First-principles data

- CaN2O2Y3 (I4/mmm): DFT-r2SCAN volume 14.2 Å³/atom
- H4MgRb2 (I4/mmm): DFT-HSE06 volume 17.5 Å³/atom
- Ge2HfLu4O12 (C2/m): DFT-HSE06 volume 11.7 Å³/atom
- wurtzite gallium(III) arsenide: DFT-r2SCAN volume 22.8 Å³/atom [experiment: GaAs (F-43m): volume 22.59 Å³/atom (diffraction)]